DFT results

Experiment gives InBr3 (C2/m) a volume of 30.33 Å³/atom (diffraction). Calculations on indium(III) bromide (InBr3) in P21/c, #14 with DFT-LDA yield an average volume per atom of 31.2 Å^3/atom. With r²SCAN, we obtain for ordered In0.6Al0.4As in Cm, #8 (biaxially strained by -1.5% in the (001) plane) an average volume per atom of 25.6 Å^3/atom. With DFT-LDA, we obtain for FeSi in Pm-3m an average volume per atom of 10.0 Å^3/atom. Calculations on Cu2 Ga1 I1 N2 in I-4m2, #119 with BLYP yield an average volume per atom of 15.2 Å^3/atom. With CHGNet 0.3.0 (machine-learned potential), we obtain for cubic YSn3 (uniaxial [111] strain of -3.6%) an average volume per atom of 26.4 Å^3/atom. With DFT-LDA, we obtain for ordered Zr0.75Ti0.25O2 in Amm2, #38 an average volume per atom of 10.5 Å^3/atom. Calculations on Co2 Fe5 Mn1 Ni1 Pt1 in Pm, #6 with GGA-PBEsol yield an average volume per atom of 11.5 Å^3/atom. In the lab, unstrained CoSi2 (Fm-3m) shows a volume of 12.87 Å³/atom (diffraction). With GGA-PBE, we obtain for fluorite-type cobalt disilicide in Fm-3m, #225 (biaxially strained by -1.2% in the (001) plane) an average volume per atom of 12.7 Å^3/atom. With GGA-PBE, we obtain for K2PdC2 in P-3m1 an average volume per atom of 24.8 Å^3/atom. As measured, BaFCl (P4/nmm) at ambient pressure has a volume of 23.25 Å³/atom (diffraction). With PET-OMAD-S+D3(BJ) (machine-learned potential), we obtain for PbFCl-type BaFCl (at 1.5 GPa) an average volume per atom of 21.3 Å^3/atom. With SevenNet-0 (machine-learned potential), we obtain for O5 Sn1 W1 in Pm, #6 (uniaxial [100] strain of +1.2%) an average volume per atom of 14.5 Å^3/atom. Calculations on Be12 Hf1 in I4/mmm, #139 with PET-OMat-S (machine-learned potential) yield an average volume per atom of 9.0 Å^3/atom. Calculations on BaSrZn2O2S2 in Amm2 (-0.75% biaxial strain in the (001) plane) with GGA-PBEsol yield an average volume per atom of 17.8 Å^3/atom. As measured, unstrained CuS (P63/mmc) has a volume of 16.96 Å³/atom (295 K, diffraction). Calculations on covellite CuS in P63/mmc (+3.6% uniaxial strain along [0001]) with r²SCAN+D3(BJ) yield an average volume per atom of 16.9 Å^3/atom. With PET-MAD-S 1.6 (machine-learned potential), we obtain for Co2 F1 N1 in P-4m2, #115 an average volume per atom of 9.8 Å^3/atom. Calculations on Al1 B5 N6 in P-62m, #189 with PBE+D3(BJ) yield an average volume per atom of 9.7 Å^3/atom. Calculations on ordered In0.25Ga0.75S in P3m1, #156 with rev-vdW-DF2 yield an average volume per atom of 23.0 Å^3/atom. Experimentally, BaZrO3 (Pm-3m) has a volume of 14.73 Å³/atom (diffraction). With DFT-LDA, we obtain for cubic barium zirconate an average volume per atom of 14.4 Å^3/atom. Calculations on PbSi7 in I-42m with PET-MAD-S 1.6 (machine-learned potential) yield an average volume per atom of 22.2 Å^3/atom. As measured, MnS (Fm-3m) has a volume of 17.82 Å³/atom (diffraction). With GGA-PBEsol, we obtain for α-MnS in Fm-3m (remark: not the ground state) an average volume per atom of 15.0 Å^3/atom. With GGA-PBE, we obtain for ordered Cs0.5Rb0.5H in R-3m, #166 an average volume per atom of 30.4 Å^3/atom. With GFN1-xTB (tight binding), we obtain for SnGe3Si8 in P3m1 (-1% uniaxial strain along [0001]) an average volume per atom of 23.2 Å^3/atom. With rigid-ion Morse (force field), we obtain for Al2 O6 Sr1 Ti1 in I-42m, #121 (remark: doubtful: it relaxed to a cell whose proportions differ from the given one's by over 8%) an average volume per atom of 10.5 Å^3/atom. In the lab, Bi (R-3m) shows a volume of 34.99 Å³/atom (4 K, diffraction). With GGA-PBE, we obtain for simple cubic bismuth in Pm-3m, #221 an average volume per atom of 35.1 Å^3/atom.